Simulation summary

crystal, space group, system, theory, remark, result, experiment
CaCd2As2(11-20) surface, P-3m1, film thickness 4.5 Å, PET-MAD-S 1.6 (machine-learned potential), -, surface energy 0.7 J/m2, -
LaLuO3, P21/m, "(010) surface, 5.6 Å film", DFT (PBE), -, electron affinity 1.3 eV, -
Sb4As3Br3, P-1, -, r2SCAN meta-GGA, -, density of states within about 0.4 eV of the Fermi level 0.172 states/eV per atom, -
boron nitride, Fmm2, "two-dimensional crystal, 2L", non-SCC DFTB+LJ (tight binding), -, mean electron effective mass 0.52 m_e, -
MnP-type iron monophosphide(100) surface, -, film thickness 10.2 Å, DFT (PBEsol), not the ground state, mean distance to the nearest neighbour 2.199 Å; distance between the film's outermost nuclei 9.491 Å; shortest distance between two atoms 2.174 Å, -
HfWO4, Cmmm, "Si substituting for W, 1 in 4", DFT (PBE), doubtful: it includes the strain energy of another functional's geometry, substitution energy -2.3 eV, -
TiSn3O8, C222, -, MACE-MPA-0 (machine-learned potential), -, elastic Debye temperature 424.4 K, -
rock-salt yttrium monoxide, -, -, SevenNet-0 (machine-learned potential), -, volume 14 Å³/atom, -
ruthenium aluminide, -, "(110)-oriented film, roughly 12 angstroms thick", DFT (PBE), -, calculated band gap 0.0 eV, -
PtTe(10-11) surface, R-3m, film thickness 6.8 Å, DFT (PBEsol), -, work function 4.4 eV, -
PtCuAl4, R-3m, "germanium dopant on an aluminum site (4-fold site), 1 in every 16 substituted", r2SCAN meta-GGA, -, substitution energy 0.7 eV, -
ilmenite-type lithium niobate(0001) surface, -, film thickness 18.9 Å, DFT (PBE), -, calculated band gap 4.0 eV, "bulk LiNbO3 (ferroelectric, congruent, R3c): optical gap 3.94 eV (UV-VIS absorption)"
Li5In4, -, "(0001)-oriented film, parent-cubic {111} orientation, thickness of about 9 Å, with replacement of the outermost lithium by cadmium", DFT (PBEsol), doubtful, work function 4.1 eV, -
Hf2CO, R-3m, -, MACE-MPA-0 (machine-learned potential), -, lowest optical phonon at the zone centre (negative if imaginary) 95.31 cm⁻¹, -
ZrWAl6, C2/m, "tin dopant on an aluminum site (next to 8 Al, 2 W and 2 Zr), doped with 5.56% tin and biaxially strained by +1% in the (001) plane (tetragonal {101})", DFT (PBEsol), -, lattice constant a 9.490 Å; lattice constant b 3.883 Å; lattice constant c 7.710 Å; mean distance from the doped site to its 12 nearest neighbours 2.905 Å; change in volume per atom 0.767 %, -
LuAu2In, Fm-3m, "Mg substituting for In, 1 in 8", AM05, -, density of states within about 0.4 eV of the Fermi level 0.393 states/eV per atom, -